First-principles data

crystal & space group & theory & result & measured \\
\hline
Cu2MnAl Heusler alloy & Fm-3m & DFT-r2SCAN & lattice parameter a 5.907 angstrom & a = 5.968 Å \\
hexagonal La$_2$O$_2$S & P$\bar{3}$m1, No. 164 & HSE06+D3 & lattice parameter a 4.002 angstrom; unit-cell edge length c 6.862 angstrom & a = 4.052, c = 6.946 Å (hexagonal, powder, XRD Rietveld refinement) \\
trigonal Te & P3121 & revPBE & lattice parameter a 4.733 angstrom; unit-cell edge length c 5.916 angstrom & a = 4.457, c = 5.927 Å (hexagonal) \\
BaGa$_4$Se$_7$ & Pc, No. 7 & DFT-PBEsol & lattice parameter a 7.616 angstrom; b lattice parameter 6.501 angstrom; unit-cell edge length c 14.654 angstrom; β angle 121.08 ° & a = 7.625, b = 6.511, c = 14.702 Å (X-ray diffraction, on the paper's own axes) \\
Mn$_2$Nb Laves phase & - & revPBE & lattice parameter a 4.846 angstrom; unit-cell edge length c 7.972 angstrom & a = 4.89, c = 7.997 Å (C14 Laves, MgZn2-type, 300 K, single crystal XRD) \\
Be$_2$O$_4$Si & R$\bar{3}$, No. 148 & r2SCANh & lattice parameter a 12.437 angstrom; unit-cell edge length c 8.223 angstrom & a = 12.45, c = 8.23 Å (phenakite) \\
Fe$_3$Y & R$\bar{3}$m, No. 166 & rev-vdW-DF2 & lattice parameter a 5.032 angstrom; unit-cell edge length c 24.019 angstrom & a = 5.133, c = 24.6 Å (PuNi3 type) \\
AuCl$_4$Rb & C2/c, No. 15 & r2SCAN+D3 & lattice parameter a 12.268 angstrom; b lattice parameter 5.782 angstrom; unit-cell edge length c 9.835 angstrom; β angle 101.08 ° & b = 5.902 Å (crystal structure determination, on the paper's own axes) \\